Compound; Symmetry; System; Functional; Remark; Result; expt.
MnTiO2Br2; #25; -; vdW-DF; -; largest atomic spin magnetic moment 4.464 Bohr magnetons; -
NbVO5; #31; -3% axial strain in the [010] direction; PET-OMat-S (machine-learned potential); -; "total energy per atom referenced to zero strain 3.911 meV per atom; σ (uniaxial, tension positive) -3.447 GPa"; -
Pb3CoNb2O9; #8; -; r2SCAN meta-GGA; -; largest atomic spin magnetic moment 2.690 Bohr magnetons; -
Ge4SSeTe2; #6; Pm ordering, 17% unlike pairs; rev-vdW-DF2; -; energy difference ΔE with respect to the Pm arrangement having 33% dissimilar-atom pairs 1.837 meV per atom; -
BaMn2As2; #139; biaxially strained by +3% in the (110) plane; DFT (PBEsol); -; "DOS near E_F (about ±0.2 eV) 0.175 states/eV per atom; largest atomic spin magnetic moment 3.184 Bohr magnetons; total energy per atom referenced to zero strain 11.93 meV per atom; avg. in-plane stress (+ = tension) 2.896 GPa"; unstrained BaMn2As2 (ThCr2Si2 type, I4/mmm): ordered moment 3.9 μB (for Mn)
KC; #142; -; DFT (PBEsol); -; "c33 38.52 GPa; c44 6.87 GPa; ν_VRH 0.322; longitudinal wave velocity of the polycrystalline aggregate 4.458 km/s; isotropic aggregate V_S 2.283 km/s; θ_D from the mean sound velocity 259.5 K"; -
PdCrO2; #12; (010) in-plane biaxial strain of -2.25%, no out-of-plane cell relaxation; MACE-MPA-0 (machine-learned potential); -; "total energy per atom referenced to zero strain 15.39 meV per atom; avg. in-plane stress (+ = tension) -9.807 GPa"; -
cubic inverse perovskite Ca3GeO; -; -; MACE-MPA-0 (machine-learned potential); -; "Hill-averaged shear modulus G_H 46.25 GPa; Young's modulus (Voigt–Reuss–Hill average) 110.8 GPa; c11 114.8 GPa; c12 34.36 GPa; c44 50.79 GPa"; -
SrCaHf2O6; #123; -; DFT (PBE); doubtful; hole effective mass (harmonic mean over directions) 1.276 m_0; -
C15 ZrZn2; -; -; DFT-LDA; -; DOS near E_F (about ±0.2 eV) 1.169 states/eV per atom; -
Al8P7As; #8; biaxially strained by +1% in the (010) plane; GLLB-SC; doubtful; CBM effective mass 0.23 m_0; -
FeCoNi; I4mm; -; revTPSS; -; total magnetic moment per atom 1.69 μB per atom; Fe0.333Co0.333Ni0.333 (alloy, Fm-3m): saturation moment per atom 1.702 μB (5 K, SQUID magnetometry)
SnGe3Se4; -; two-dimensional crystal; HSE06@PBE; doubtful; electron affinity χ 3.16 eV; -
WMoSSe3; #156; biaxially strained by -1.5% in the (0001) plane; GFN1-xTB (tight binding); -; calculated minimum direct band gap 1.711 eV; -
Bi2Se2Te; -; two-dimensional crystal; DFT (PBE); -; electron affinity χ 4.89 eV; -
kieserite (MgH2SO5); -; -; r2SCAN meta-GGA; without LO-TO splitting; top zone-centre optical mode 3329 1/cm; highest zone-centre phonon 3367 cm⁻¹ (powder, 295 K, FTIR transmission in KBr)